First-principles data

At the MACE-MPA-0 (machine-learned potential) level, ZnAl2O4 spinel shows an atomic volume of 10 A^3/atom. In experiments on ZnAl2O4 (Fd-3m), the volume is 9.46 Å³/atom (diffraction).